According to r2SCAN, Sc3P2S in Immm, orthorhombic has an average volume per atom of 18.4 Å^3/atom.
At the r2SCANh level, NaCaSiO3(OH) in P21, monoclinic shows an average volume per atom of 11.5 Å^3/atom. Experimentally, it has a volume of 11.62 Å³/atom (diffraction).